Fe2CoPd5 (P4/mmm)
functional: WC
magnetization M: 1.2 μ_B/atom

PbPd2O3 (Cmmm), at 8 GPa
functional: r2SCAN meta-GGA
calculated band gap: 0.0 eV

B2N3Sc (Cmc2_1, orthorhombic)
functional: SevenNet-l3i5 (machine-learned potential)
volume: 8 Å3/atom

sodium yttrium fluoride (NaYF4) (R-3m, rhombohedral), +1.5% uniaxial strain along [0001], other dimensions held
functional: DFT (PBE)
remark: without LO-TO splitting
top zone-centre optical mode: 431 cm⁻¹

Ga3AlAs4 (P3m1), at 4 GPa
functional: r²SCAN+D4
calculated band gap: 1.1 eV
lab value: Ga0.75Al0.25As (alloy, F-43m): band gap 1.81 eV (film, 300 K, direct, reflectivity)

Cd2SeTe (P-4m2, tetragonal)
functional: r2SCAN meta-GGA
Hill shear modulus: 14.54 GPa
isotropic Young's modulus in the Voigt–Reuss–Hill (VRH) scheme: 39.45 GPa
total energy with respect to the P3m1 structure: -5.96 meV/atom
ν_H: 0.356
v_L (polycrystal): 3.412 km s⁻¹

Cl3PSc2 (P4/mmm, tetragonal), +1.5% uniaxial strain along [110]
functional: PW91
volume: 23 Å3/atom

GaIn3Se2Te2 (F222, orthorhombic)
functional: r2SCAN meta-GGA
longest Ga–X distance (X = first-shell neighbor): 3.541 angstrom

bismuth selenochloride (BiSeCl) (Pnma, orthorhombic), +2.25% shear strain between [010] and [001]
functional: HSE06@PBE
calculated minimum direct band gap: 2.397 eV

intermetallic Tm12La3Co2Cu (P-62m, hexagonal)
functional: DFT (PBE)
lattice constant a: 12.68 angstrom
length of lattice vector c: 3.634 angstrom

Ba2ZnOsO6 (Fm-3m)
functional: DFT (PBE)
volume: 14 Å3/atom

CaNb4O12Sn2Sr (I4/mmm, tetragonal)
functional: r2SCAN meta-GGA
remark: doubtful: it includes the strain energy of another functional's geometry
ΔE_f: -2.5 eV/atom

MgO (F-43m), on the lattice of ZnO
functional: B3LYP
calculated minimum direct band gap: 5.704 eV
lab value: unstrained MgO (Fm-3m): band gap 7.8 eV

intermetallic TiIn (Pm-3m, cubic)
functional: r2SCAN meta-GGA
average Fermi velocity: 2.768 10⁵ m/s
spin polarization around the Fermi energy: 4.16 %

K4BeP2 (potassium beryllium phosphide) (R-3m, rhombohedral)
functional: PET-OMat-S (machine-learned potential)
volume: 33 Å3/atom
lab value: volume 32.36 Å³/atom (diffraction)

CdZnSe2 (cadmium zinc selenide) (P3m1, trigonal)
functional: rev-vdW-DF2
calculated band gap: 0.5 eV
lab value: CdZnSe2 (alloy, F-43m): band gap 2.1 eV (experimental value quoted from Adachi's 2009 compilation)

inverse spinel magnesium gallate (Imma, orthorhombic), -0.8% uniaxial strain along [010]
functional: DFT (PBE)
calculated band gap: 2.5 eV

CGeSi14 (P-42m, tetragonal)
functional: GFN1-xTB (tight binding)
C44: 60.88 GPa
ν_H: 0.277
estimated Vickers hardness (empirical correlation): 7.464 GPa
v_L (polycrystal): 8.135 km s⁻¹
shear sound speed (polycrystalline): 4.518 km s⁻¹
Debye temperature derived from elastic moduli: 547.6 K

rutile germanium dioxide (P4_2/mnm, tetragonal)
functional: HSE06@PBE
calculated minimum direct band gap: 2.962 eV
lab value: band gap 4.68 eV (rutile, 10 K, optical absorption)

thenardite (sodium sulfate) (Fddd, orthorhombic), +4.5% biaxial strain in the (001) plane
functional: WC
energy relative to the unstrained structure: 12.62 meV/atom
mean in-plane stress (negative in compression): 3.021 GPa

BC8 silicon
functional: SCC-DFTB (tight binding)
B_0: 101 GPa
lab value: bulk modulus 117 GPa (Si-III (bc8), pressure derivative fixed at 5, compression)

HfZrTi2N4 (hafnium zirconium titanium nitride) (Pmmm, orthorhombic), -0.8% biaxial strain in the (010) plane
functional: DFT (PBEsol)
volume: 10 Å3/atom

As2Li5NZr (P4/mmm, tetragonal)
functional: TPSS
density of states N(E) averaged over approximately E_F ± 0.2 eV: 0.097 states/eV per atom

cesium chloride (CsCl) (Fm-3m, cubic), on the lattice of RbCl
functional: HSE06@PBE
calculated band gap: 6.2 eV
lab value: unstrained CsCl (CsCl type, Pm-3m): band gap 8.3 eV (mostly low-temperature values)